Calculated properties

Q: What does PET-MAD-S 1.6 (machine-learned potential) give for HfZrMo2Si2 in Pmn21?
A: The formation enthalpy is -0.76 eV/atom.

Task: estimate the HSE06 hybrid DFT result for Li2TlGaSe4 in I-42m.
Answer: computed E_gap 1.59 eV

Task: estimate the HSE06 hybrid DFT result for Sc2Rh4CdAl in P4/mmm (remark: without LO-TO splitting).
Answer: highest phonon wavenumber at q = 0 (without LO–TO splitting) 331 cm⁻¹

Q: What does r2SCAN meta-GGA give for Y3Au2Al7 in R-3m?
A: The mass per unit volume is 6.114 g/cc, the mean distance to the closest neighbouring atom is 2.791 Å, the lattice constant a is 5.537 Å, the c-axis length is 26.07 Å and the ⟨d_NN⟩ (Au site, 6-fold coordination) is 2.682 Å.

Task: estimate the WC result for CuTi2Sb3 in P-4m2.
Answer: volume 19.2 Å^3/atom
In the lab, it shows a volume of 22.18 Å³/atom (diffraction).

Task: estimate the r2SCAN meta-GGA result for Lu2ScAlO6 in C2/m (uniaxial [010] strain of +1.5%) (remark: without LO-TO splitting).
Answer: highest phonon wavenumber at q = 0 (without LO–TO splitting) 724 cm⁻¹

Q: What does rVV10 give for SiTe (silicon monotelluride) in C2 (+1% strain along the [100] axis, no transverse cell relaxation)?
A: The ΔE vs. the undeformed cell is 0.376 meV/atom and the uniaxial stress σ (positive in tension) is 0.367 GPa.

Task: estimate the r2SCAN meta-GGA result for MgMoO4 (magnesium molybdate) in P4/nbm.
Answer: volume 10.7 Å^3/atom
Experimentally, MgMoO4 (C2/m) has a volume of 13.23 Å³/atom (293 K, diffraction).

Q: What does PBEsol+SOC give for Gd2CN2O2 in P-3m1 (under biaxial strain of +1.5% in the (0001) plane)?
A: The orientationally averaged effective hole mass (harmonic average) is 3.265 m0, the highest spin moment of any atom is 6.739 Bohr magnetons and the maximum on-site orbital magnetic moment (absolute value) is 0.015 Bohr magnetons.

Task: estimate the optB88-vdW result for TiRh2Al in P4/mmm.
Answer: DOS near E_F (about ±0.2 eV) 0.763 states/eV per atom and ⟨v_F⟩ 2.993 10⁵ m/s

Q: What does r2SCAN meta-GGA give for CsRbMgCrH6 in P3m1 (AFM stacking of FM (10-10) layers)?
A: The volume is 16.8 Å^3/atom.

Task: estimate the MVS result for GdCu2P2 in I4/mmm.
Answer: DOS near E_F (about ±0.2 eV) 0.305 states/eV per atom, spin polarization near the Fermi level 4.10 % and highest spin moment of any atom 6.769 Bohr magnetons

Q: What does GGA-PBEsol give for Ca3SiO in Imma?
A: The volume is 20.3 Å^3/atom.
Experimentally, Ca3SiO (Pnma) has a volume of 20.98 Å³/atom (diffraction).

Task: estimate the rSCAN result for Mg3In2Si3 in Immm.
Answer: DOS near E_F (about ±0.2 eV) 0.347 states/eV per atom

Task: estimate the M08-HX result for spinel ZnGa2O4 in Fd-3m (+1.5% biaxial strain in the (001) plane, other dimensions held).
Answer: computed E_gap 7.71 eV

Task: estimate the rev-vdW-DF2 result for ZrV2C in Cmcm.
Answer: volume 12.7 Å^3/atom